Computed values

## LuTeCl (Pmmn)
HSE06+D3 results
ΔH_f: -1.93 eV per atom

## magnesium cyanamide (I4̄m2)
r2SCAN results
theoretical density: 1.92 g/cc
energy of cohesion: 5.37 eV per atom

## InRb₄P₂I (R3̄m)
r²SCAN+rVV10 results
calculated band-gap energy: 1.48 eV

## AlZnCa₂Ge₂ (P6̄m2)
PBE results
cell volume per atom: 22.9 A^3/atom

## scheelite-type lithium yttrium tungstate (I4̄)
r2SCAN results
maximum phonon frequency ω_max at the Gamma point (no NAC): 923 cm^-1

## SrCaN (R3m)
rev-vdW-DF2 results
theoretical density: 3.02 g/cc
energy relative to competing phases: 18 meV per atom
electronic density of states at the Fermi level N(E_F): 0.32 per eV per atom

## U₅K₈Cs₂O₂₀ (I4/m)
HSE06 results
calculated band-gap energy: 3.84 eV

## PbMo2O6 (Fm-3m), wavelength: 633, thickness: 10
PBEsol, from the optical spectrum results
ω_p,intra: 5.12 eV

## Al₅Si₅C₆N₄ (P3m1)
r2SCAN results
theoretical density: 3.18 g/cc
energy relative to competing phases: 80 meV per atom
energy of cohesion: 6.05 eV per atom
electronic density of states at the Fermi level N(E_F): 0.16 per eV per atom

## Co₂LiGe (Fm3̄m), compare: mixture
LDA results
LDA equilibrium volume: 10.18 A^3/atom
LDA-calculated formation enthalpy ΔH_f at 0 K: -0.316 eV per atom
experiment: volume 11.41 Å³/atom (diffraction)

## RhCoAc₂O₆ (R3̄)
r²SCAN+U results
remark: the magnetic order is undecided
max. atomic moment: 2.61 μ_B
saturation magnetisation μ_0M_s: 0.36 T
spin polarization ratio at the Fermi energy (absolute value): 100 %
E(lowest non-FM order) − E(FM): 4 meV per magnetic atom

## La2FePdO6 (C2/m)
HSE06 results
calculated band-gap energy: 1.58 eV

## SnCd₃Rh₄ (Im3̄m)
r2SCAN results
lowest Drude plasma frequency in any crystal direction: 4.60 eV
ω_p (maximum over directions): 4.60 eV
√⟨v_F²⟩: 5.78 10⁵ m/s
electron mean free path–resistivity product λρ_0: 14.8 10⁻¹⁶ Ω m²
(ρλ)_min (best transport axis): 14.8 10⁻¹⁶ Ω m²
product of bulk resistivity and mean free path along the least favourable axis: 14.8 10⁻¹⁶ Ω m²

## Th₃Si₂ (P4/mbm)
PBEsol, at 300 K with vibrations results
vibrationally corrected PBEsol equilibrium volume at 300 K: 24.91 A^3/atom
experiment: volume 25.50 Å³/atom (diffraction)

## GaNaAs (P4/nmm)
r2SCAN results
ΔH_f: -0.34 eV per atom

## HfSc₂Se₄ (P2/c)
r²SCAN+rVV10 results
ΔH_f: -1.76 eV per atom